* rhombohedral Nb3WS6 (R3, #146): DFT (PBEsol) lattice constant a 5.691 Å, lattice constant c 18.41 Å, density 6.319 g/cm³, mean distance to the nearest neighbour 2.422 Å
* rhombohedral Pd6In (R-3, #148): r2SCAN meta-GGA lattice constant a 11.67 Å, lattice constant c 2.796 Å, density 11.38 g/cm³, mean distance to the nearest neighbour 2.691 Å
* CaMnAsH (P4/nmm): DFT (PBEsol) lattice constant a 3.787 Å, lattice constant c 8.148 Å, density 4.857 g/cm³, mean distance to the nearest neighbour 2.312 Å, shortest distance from As to its first shell of neighbours 2.382 Å, longest distance from As to its first shell of neighbours 2.382 Å
* monoclinic Ca3Cu3Ga6Sn2Si (C2, #5), under 9 GPa: r2SCAN meta-GGA lattice constant a 5.715 Å, lattice constant b 10.65 Å, lattice constant c 9.129 Å, density 6.246 g/cm³, mean distance to the nearest neighbour 2.556 Å, shortest distance from Ga to its first shell of neighbours 2.365 Å
* monoclinic Mg8Pd2Ag4SnSi (C2/m, #12): r2SCAN meta-GGA lattice constant a 15.65 Å, lattice constant b 4.610 Å, lattice constant c 8.050 Å, density 5.711 g/cm³, mean distance to the nearest neighbour 2.759 Å, β of the conventional cell 99.22 °
* V3Rh (Pm-3n): r2SCAN meta-GGA lattice constant a 4.753 Å, density 7.912 g/cm³, mean distance to the nearest neighbour 2.446 Å [measured: a = 4.784 Å (A15)]
* anticotunnite Mg2Si, -0.8% strain applied along the [001] axis: r2SCAN meta-GGA lattice constant a 7.004 Å, lattice constant b 4.191 Å, lattice constant c 7.916 Å, density 2.192 g/cm³, mean distance to the nearest neighbour 2.668 Å, shortest distance from Si to its first shell of neighbours 2.617 Å [measured: unstrained Mg2Si (cubic, Fm-3m): density = 1.94 g/cm³ (298 K)]
* Hf5Zr3Pt2Cu2 (Cm), at 4.5 GPa: r2SCAN meta-GGA lattice constant a 9.039 Å, lattice constant b 9.047 Å, lattice constant c 5.918 Å, density 12.50 g/cm³, mean distance to the nearest neighbour 2.813 Å, shortest distance from Cu to its first shell of neighbours 2.799 Å
* BaSrCo2O6 (P4/mmm), started as P4/mmm: r2SCAN meta-GGA lattice constant a 5.476 Å, lattice constant c 3.834 Å, density 6.338 g/cm³, mean distance to the nearest neighbour 2.085 Å, shortest distance from Co to another atom 1.917 Å
* hexagonal La2Se2HF (P-6m2, #187): HSE06 hybrid DFT lattice constant a 4.170 Å, lattice constant c 8.125 Å, density 6.185 g/cm³, mean distance to the nearest neighbour 2.646 Å
* rhombohedral BaBiO3 (R-3): HSE06 hybrid DFT lattice constant a 6.176 Å, lattice constant c 14.93 Å, density 7.964 g/cm³, mean distance to the nearest neighbour 2.250 Å, shortest distance from Bi to its first shell of neighbours 2.111 Å, longest distance from Bi to its first shell of neighbours 2.303 Å [measured: a = 6.173, c = 15.015 Å (diffraction); BaBiO3 (orthorhombic): density = 7.88 g/cm³]
* 3R-MoSe2, -1% strain applied along the [0001] axis: HSE06+D3 lattice constant a 3.267 Å, lattice constant c 19.43 Å, density 7.044 g/cm³, mean distance to the nearest neighbour 2.506 Å, shortest distance from Se to its first shell of neighbours 2.505 Å, longest distance from Se to its first shell of neighbours 2.506 Å [measured: unstrained MoSe2 (3-layer polytype, R3m): a = 3.292, c = 19.392 Å (powder); unstrained MoSe2 (hexagonal, P63/mmc): density = 6.9 g/cm³ (298 K)]
* monoclinic TiSnPt2S8 (C2/m, #12), -0.8% strain applied along the [001] axis: r2SCAN meta-GGA lattice constant a 11.85 Å, lattice constant b 7.139 Å, lattice constant c 7.113 Å, density 5.366 g/cm³, mean distance to the nearest neighbour 2.417 Å, shortest distance from Pt to its first shell of neighbours 2.390 Å
* orthorhombic NiGe (Pnma), +2% biaxial strain in the (001) plane: r2SCAN meta-GGA lattice constant a 5.432 Å, lattice constant b 3.502 Å, lattice constant c 5.694 Å, density 8.053 g/cm³, mean distance to the nearest neighbour 2.336 Å, shortest distance from Ni to its first shell of neighbours 2.336 Å [measured: NiGe (Pnma): a = 5.381, b = 3.428, c = 5.811 Å (on the paper's own axes)]
* orthorhombic TiOBr (Pmmn, #59): r2SCAN+rVV10 lattice constant a 3.363 Å, lattice constant b 4.007 Å, lattice constant c 7.956 Å, density 4.454 g/cm³, mean distance to the nearest neighbour 2.195 Å [measured: a = 3.487, b = 3.787, c = 8.529 Å (diffraction, on the paper's own axes), density = 4.24 g/cm³ (orthorhombic, X-ray diffraction)]
* cubic YbPt (Pm-3m, #221), -1.2% isotropic strain within the (111) plane: r2SCAN meta-GGA (remark: doubtful) lattice constant a 3.426 Å, mean distance to the nearest neighbour 2.951 Å, shortest distance from Pt to its first shell of neighbours 2.951 Å, longest distance from Pt to its first shell of neighbours 3.016 Å, strain normal to the (111) plane 1.238 %
* Sr4AuZn3 (Pmm2), -2% biaxial strain in the (001) plane: r2SCAN meta-GGA lattice constant a 4.482 Å, lattice constant b 4.488 Å, lattice constant c 12.10 Å, density 5.074 g/cm³, mean distance to the nearest neighbour 2.977 Å, shortest distance from Au to its first shell of neighbours 2.683 Å
* KTlAu2I4 (I222): HSE06 hybrid DFT lattice constant a 8.557 Å, lattice constant b 8.637 Å, lattice constant c 9.057 Å, density 5.682 g/cm³, mean distance to the nearest neighbour 2.828 Å, shortest distance from Tl to its first shell of neighbours 3.555 Å
* orthorhombic TaW3Cu2 (Cmmm, #65): r2SCAN meta-GGA lattice constant a 3.255 Å, lattice constant b 4.274 Å, lattice constant c 12.87 Å, density 15.94 g/cm³, mean distance to the nearest neighbour 2.645 Å
* MgTe (F-43m), -3% uniaxial strain along [111]: r2SCAN meta-GGA lattice constant a 6.434 Å, density 3.792 g/cm³, mean distance to the nearest neighbour 2.770 Å, shortest distance from Te to its first shell of neighbours 2.770 Å, longest distance from Te to its first shell of neighbours 2.792 Å, mean transverse strain 0.860 % [measured: unstrained MgTe (wurtzite, P63mc): density = 3.85 g/cm³; unstrained MgTe (zincblende, F-43m): a = 6.42 Å]
* trigonal Na2Ta2Se3S (P3m1, #156), -1% isotropic strain within the (0001) plane: HSE06 hybrid DFT lattice constant a 3.441 Å, lattice constant c 14.87 Å, density 7.370 g/cm³, mean distance to the nearest neighbour 2.633 Å, shortest distance from Se to its first shell of neighbours 2.588 Å, longest distance from Se to its first shell of neighbours 2.919 Å
* orthorhombic CdP2, under 1 GPa: HSE06 hybrid DFT lattice constant a 9.900 Å, lattice constant b 5.408 Å, lattice constant c 5.169 Å, density 4.184 g/cm³, mean distance to the nearest neighbour 2.287 Å, shortest distance from P to its first shell of neighbours 2.158 Å [measured: CdP2 (Pna21): a = 9.9, b = 5.408, c = 5.171 Å (diffraction, on the paper's own axes); CdP2 (α, Pna21) at ambient pressure: density = 4.19 g/cm³ (single crystal, directly measured density)]
* monoclinic Mn2Ir (C2/m, #12), under 6 GPa: r2SCAN meta-GGA lattice constant a 9.205 Å, lattice constant b 2.598 Å, lattice constant c 6.021 Å, density 14.41 g/cm³, mean distance to the nearest neighbour 2.414 Å, shortest distance from Mn to its first shell of neighbours 2.346 Å
* Ba3RhC3N3 (P63/m), at 4 GPa: r2SCAN meta-GGA lattice constant a 9.069 Å, lattice constant c 5.682 Å, density 4.866 g/cm³, mean distance to the nearest neighbour 1.730 Å, shortest distance from C to its first shell of neighbours 1.228 Å, longest distance from C to its first shell of neighbours 1.228 Å [measured: Ba3RhC3N3 (P63/m) at ambient pressure: a = 9.233, c = 5.816 Å (293 K, synchrotron powder diffraction)]